We ran TM on Mg2LaZn2 [I4/mmm, #139] (ε_biax = -3% in the (110) plane) and found that its electronic DOS in a window of about ±0.2 eV centered on the Fermi energy is 0.855 states/eV per atom and its average in-plane stress (σxx + σyy)/2 (tensile > 0) is -3.350 GPa.

When ScRhPdCd [F-43m, #216] is calculated with HSE06 (remark: without LO-TO splitting), the highest Γ-point phonon frequency is 210 cm⁻¹.

We ran HSE03 on Ba2FeO2F2 [I4/mmm, #139] (with the lattice vectors of Sr2FeO2F2) and found that its lowest zone-center optical phonon frequency (negative if imaginary) is 103.0 cm⁻¹.

When BeMg3Te4 [Cm, #8] is calculated with DD-r²SCANH+SOC, the calculated VBM–CBM gap is 3.50 eV.

We ran BLYP on LaNaOS [P4/nmm, #129] and found that its electron effective mass is 0.54 mₑ.

We ran PBEsol on CsCd4Bi3 [P4/mmm, #123] (remark: without LO-TO splitting) and found that its highest Γ-point phonon frequency is 121 cm⁻¹.

We ran WC on SrO3 [Aea2] and found that its lowest zone-center optical phonon frequency (negative if imaginary) is 61.56 cm⁻¹.

When Li2TlAlSe4 [I-4] (-3% biaxial strain in the (001) plane, other dimensions held) is calculated with PBEsol (remark: without LO-TO splitting), the highest Γ-point phonon frequency is 423 cm⁻¹.

When Sb2Se2Te [R3m] (-2.4% uniaxial strain along [1-100]) is calculated with r²SCAN+D3(BJ), the unit-cell edge length a is 4.047 Å, the c lattice constant is 29.79 Å, the ρ_calc is 6.145 g cm⁻³, the mean NN distance is 2.881 Å, the shortest Te–X distance (X in the first shell) is 2.943 Å and the longest Te–neighbour distance in the first coordination sphere is 2.952 Å. Measurements on unstrained Sb2Se2Te (R3m) find a = 4.112, c = 29.495 Å (diffraction).

When Ag2Ga2Te3S [C2] is calculated with B1WC, the calculated VBM–CBM gap is 1.29 eV.

We ran HSE06+D3 on Zn2SeCl2 [P-3m1, #164] (with the lattice vectors of Zn2SCl2) and found that its mean NN distance is 2.486 Å and its ⟨d⟩ from the Se site to its 6 NNs is 2.590 Å.

When ordered Ga0.25Al0.75As [P-43m, #215] (ε_biax = +3% in the (001) plane) is calculated with PBEsol, the calculated VBM–CBM gap is 0.75 eV. Experimentally, unstrained Ga0.25Al0.75As (alloy, F-43m) has a band gap of 2.0 eV (300 K, indirect, Schottky barrier photoresponse).

When Rb2CuAgZn2Se4 [C2/m, #12] is calculated with LDA (remark: doubtful: it includes the strain energy of another functional's geometry), the formation energy per atom is -0.62 eV atom⁻¹.

When BaAlSn [P-6m2, #187] is calculated with HSE06, the V/N is 32.3 A^3/atom.

We ran PBEsol on LuFCl2 [C2/c, #15] and found that its lowest zone-center optical phonon frequency (negative if imaginary) is 81.47 cm⁻¹.

When ordered CuS0.5Te0.5 [P-4m2, #115] (ε_biax = +0.8% in the (100) plane) is calculated with LDA, the electronic DOS in a window of about ±0.2 eV centered on the Fermi energy is 0.637 states/eV per atom, the average vF is 4.630 10⁵ m/s, the strain energy Es is 0.701 meV per atom and the average in-plane stress (σxx + σyy)/2 (tensile > 0) is 0.510 GPa.